GGA-PBEsol predicts that NbTi2Mo3 (Amm2) (remark: without LO-TO splitting) has a top zone-centre optical mode of 275 cm^-1.

GGA-PBEsol predicts that full-Heusler Co2MnSb has a near-Fermi-level density of states (DOS, window half-width ≈ 0.2 eV) of 0.756 states/eV per atom, an average electron speed at the Fermi level of 2.669 10⁵ m/s, a spin polarization ratio near the Fermi energy of -42.46 % and a highest spin moment of any atom of 3.406 Bohr magnetons.

rVV10 predicts that Sn2Pt2S6TeSe (No. 8) has a volume per atom of 23.0 Å³ per atom.

r²SCAN predicts that Cu2HgPbTe4 (No. 121) has an E_form of -0.16 eV per atom.

AM05 gives barium orthosilicate (Ba2SiO4) (No. 70) a volume per atom of 17.4 Å³ per atom. Measurements on Ba2SiO4 (Pnma) find a volume of 15.84 Å³/atom (diffraction).

N12 gives Be2HgZnTe4 (Pmm2) a CBM effective mass of 0.28 mₑ.

r²SCAN gives strontium disilicide (SrSi2) (No. 62) a CBM effective mass of 0.40 mₑ.

PET-OMat-S (machine-learned potential) predicts that Y2Ti2GeSi (No. 99) has a c44 of 48.76 GPa, a Poisson's ratio (Voigt–Reuss–Hill average) of 0.264, a v_L (polycrystal) of 5.397 km s⁻¹, an aggregate shear-wave velocity V_S of 3.056 km s⁻¹ and a θ_D^el of 367.7 K.

N12 gives AsTe3 (No. 123) a lowest zone-center optical phonon frequency (negative if imaginary) of -57.27 cm^-1.

r2SCAN+D3(BJ) gives H2InBr5 (No. 1) an E_form of -0.76 eV per atom.

GGA-PBEsol predicts that K2AlInO4 (No. 10) has a θ_D^el of 517.0 K.

GW (G0W0 from HSE06) gives beta-tellurium trioxide a calculated smallest direct gap of 3.866 eV.

HSE gives Mn5Al (No. 123) (remark: doubtful: it includes the strain energy of another functional's geometry) an E_form of 0.26 eV per atom.

HSE06+D3(BJ) predicts that C4O6 (No. 14) (at 2 GPa) has a lowest zone-center optical phonon frequency (negative if imaginary) of -125.0 cm^-1.

PBEsol on HSE06 bands with spin–orbit coupling gives zinc blende SiGe (biaxially strained by +0.5% in the (111) plane) a spherically averaged electron mobility μ_n (300 K) of 894.1 cm²/(V s), a mean electron mobility in the plane of strain at 300 K of 927.8 cm²/(V s), a 300 K electron mobility, perpendicular to the plane of strain of 826.8 cm²/(V s), a one-third of the trace of the hole mobility tensor at 300 K of 1975 cm²/(V s), a mean in-plane hole mobility at 300 K (plane of strain) of 1117 cm²/(V s) and a p-type carrier mobility at 300 K, perpendicular to the plane of applied strain of 3690 cm²/(V s).

DD-PBE0+SOC predicts that KNaBa2Br6 (No. 146) has a calculated band gap of 7.22 eV.

HSE12s gives Sc2Rh3In2 (No. 166) a near-Fermi-level density of states (DOS, window half-width ≈ 0.2 eV) of 0.399 states/eV per atom.

HSE predicts that TiCuAl2 (Imm2) (on the lattice of CoCuAl2) has a near-Fermi-level density of states (DOS, window half-width ≈ 0.2 eV) of 0.604 states/eV per atom and an average electron speed at the Fermi level of 4.902 10⁵ m/s.

CAM-B3LYP gives ZnGePSb (Cc) a calculated band gap of 3.53 eV.

optPBE-vdW gives Ba2LuPO6 (No. 225) (biaxially strained by -0.8% in the (001) plane) a volume per atom of 12.8 Å³ per atom.

r2SCAN+D4 predicts that Cs2AlGaF8 (No. 139) (remark: doubtful: the cell and its end members may not have kept one structure) has a mixing enthalpy with respect to P4/mmm CsAlF4 and P4/mmm CsGaF4 of 0.752 meV atom⁻¹.

r²SCAN predicts that Y3AsS2 (P-3m1) (on the lattice of Sc3AsS2) has an ab-plane electron-phonon resistivity at 300 K of 13.76 μΩ cm, a c-axis electron-phonon resistivity at 300 K of 15.39 μΩ cm, an electron-phonon coupling constant λ of 0.340 and an electron mean free path at 300 K of 10.47 nm.

r2SCAN+D4 gives BaSr3SbBr5 (No. 44) (biaxially strained by -1.6% in the (010) plane) an average ε_∞ of 3.915 and an orientationally averaged refractive index in the long-wavelength limit of 1.979.

MACE-MPA-0+D3(BJ) (machine-learned potential) gives SrVZnF6 (No. 149) a Hill shear modulus of 25.50 GPa, a Hill-averaged Young's modulus of 68.43 GPa, a c11 of 110.1 GPa, a c12 of 62.91 GPa, a c13 of 59.10 GPa and a c33 of 79.49 GPa.